Pd5Ga2 (Pnma): theory against experiment

### Volume
| source | value | notes |
|---|---|---|
| DFT-r2SCAN | 14.66 Å³/atom | calculated |
| expt. | 14.69 Å³/atom | diffraction |